With SevenNet-l3i5 (machine-learned potential), we obtain for Al4 C6 Nb3 (R-3m, #166) a V/N of 11.3 Å3/atom.

With MACE-MPA-0 (machine-learned potential), we obtain for Mg1 Zr7 (Immm, #71) a V/N of 23.3 Å3/atom.

Calculations on Cs1 Na2 Sb1 (Fm-3m, #225) with PBEsol+D3 yield a V/N of 31.1 Å3/atom.

As measured, unstrained As2 Cu1 Tb1 (P4/nmm) has a volume of 18.83 Å³/atom (293 K, diffraction). Calculations on As2 Cu1 Tb1 (P4/nmm, #129) (+0.75% biaxial strain in the (001) plane) with SevenNet-l3i5 (machine-learned potential) yield a V/N of 19.1 Å3/atom.

With PBEsol, we obtain for Co1 Mn1 (P3m1, #156) (-2.4% biaxial strain in the (10-10) plane) a V/N of 9.9 Å3/atom.

With LDA, we obtain for full-Heusler ZrCo2Ga (-2% biaxial strain in the (001) plane) (remark: doubtful) a V/N of 13.0 Å3/atom.

With SevenNet-l3i5 (machine-learned potential), we obtain for Ni2 Sc7 Te2 (Imm2, #44) a V/N of 21.5 Å3/atom.

In experiments on Bi2 S3 (Pnma), the volume is 25.35 Å³/atom (diffraction). Calculations on Bi2 S3 (P31c, #159) with r2SCAN yield a V/N of 26.8 Å3/atom.

Calculations on Hf2 N2 Se1 (P-3m1, #164) with PBEsol yield a V/N of 14.7 Å3/atom.

With HSE06, we obtain for FrCsAu6Se4 (C2/m) a V/N of 34.9 Å3/atom.

With PBEsol, we obtain for Sn3CGe2 (P-4m2) (-0.75% uniaxial strain along [001]) a V/N of 23.7 Å3/atom.

With PET-OMat-S (machine-learned potential), we obtain for Co2 Ru1 Ta1 (I4/mmm, #139) (-1.6% biaxial strain in the (001) plane) a V/N of 12.8 Å3/atom.

With r2SCAN, we obtain for FeNiTi2O6 (R3) a V/N of 10.2 Å3/atom.

With SevenNet-l3i5 (machine-learned potential), we obtain for B2 Co1 (Pmmn, #59) (remark: doubtful: it relaxed to a cell whose proportions differ from the given one's by over 8%) a V/N of 7.7 Å3/atom.

With r2SCAN, we obtain for Mo13 Nb3 (Amm2, #38) a V/N of 16.0 Å3/atom.

Calculations on Al3GaSe6 (Cm) (-1.5% biaxial strain in the (001) plane) with HSE06 yield a V/N of 27.4 Å3/atom.